1. CrVO4-type GaPO4 in Cmcm: r²SCAN modulus of rigidity (Hill average) 83.70 GPa, Young's modulus (Voigt–Reuss–Hill average) 205.2 GPa, isotropic Poisson ratio (VRH) 0.226, longitudinal acoustic velocity (polycrystalline average) 7.309 km s⁻¹, polycrystalline transverse sound velocity 4.349 km s⁻¹
2. Ti2Ag2ZnF14 in C2/m, monoclinic: GGA-PBEsol formation energy per atom -2.5 eV per atom
3. LaAlP2O6 in R-3m, rhombohedral, under an applied pressure of 10 GPa: HSE06 atomic volume 11 Å^3/atom
4. Ti2Se in P63/mmc, hexagonal: WC+SOC DOS near E_F (about ±0.2 eV) 0.670 states/eV per atom
5. 2H-ScCuO2 in P63/mmc: PBEsol+U calculated E_g^dir 3.179 eV [measured: ScCuO2 (3-layer polytype, R-3m): optical gap = 3.88 eV (powder, UV-vis absorption spectra)]
6. ilmenite-type CuVO3 in R-3, rhombohedral: GGA-PBEsol atomic volume 10 Å^3/atom
7. Cd5S4Se in I4/m, tetragonal, uniaxial strain ∥ [001]: +1%: MACE-MPA-0 (machine-learned potential) energy relative to the unstrained structure 0.547 meV/atom, uniaxial stress (tension positive) 0.812 GPa
8. Ga6PAs5 in C2, monoclinic, uniaxial strain ∥ [100]: +3%: SevenNet-0 (machine-learned potential) atomic volume 23 Å^3/atom
9. Zn2Ga3AlIn2 in Immm, orthorhombic: vdW-DF calculated bandgap energy 0.0 eV
10. Sr2HfZrSb4 in P2/m, monoclinic: r²SCAN DOS near E_F (about ±0.2 eV) 0.168 states/eV per atom
11. PuIn3 in Pm-3m, cubic: GGA-PBEsol (remark: not the ground state; doubtful) formation energy per atom -0.3 eV per atom
12. YAlCO in R-3m, rhombohedral: SevenNet-0 (machine-learned potential) formation energy per atom -1.6 eV per atom